[HSE] Ge5MoSiTi2 (space group C2, #5): calculated band gap E_g = 0.00 eV
[HSE] Br3NaSn (space group P1, #1): calculated band gap E_g = 2.88 eV
[r²SCAN] PdY3Zn2 (space group P4/mmm, #123), +2.4% strain along the [001] axis, no transverse cell relaxation: calculated band gap E_g = 0.00 eV
[GGA-PBEsol] Al2Ga3InN6 (space group R3, #146), -3% biaxial (11-20) strain at constant perpendicular cell length: calculated band gap E_g = 2.30 eV
[HSE03] C2SeSnZr4 (space group P-6m2, #187), (0001) in-plane biaxial strain of -2.25%: calculated band gap E_g = 0.00 eV
[r2SCAN+D3(BJ)+SOC] Hf2Ge (space group I4/mcm): calculated band gap E_g = 0.00 eV [measured: band gap 0 eV (metallic, no gap)]
[DD-r2SCANH] C38H40Cl6N6O2S2 (space group P-1, #2), under 0.5 GPa: calculated band gap E_g = 1.21 eV
[HSE03+SOC] AuLa3N3 (space group P4/mmm, #123), [100] axis strained uniaxially by +0.75%: calculated band gap E_g = 0.00 eV
[rSCAN] S (space group R-3m, #166) (remark: doubtful: the cells may be in different spin or electronic states, so their differences needn't come from the stated change): calculated band gap E_g = 0.00 eV [measured: S (Fddd): band gap 2.6 eV (300 K)]
[HSE] CrS4V2 (space group P-1, #2) (remark: doubtful): calculated band gap E_g = 0.22 eV
[GW (G₀W₀@PBEsol)] 4H-GeC (space group P63mc), -4.5% uniaxial strain along [0001]: calculated band gap E_g = 2.39 eV
[evGW0@r2SCAN] BaCaO6Ti2 (space group P4/mmm, #123): calculated band gap E_g = 3.60 eV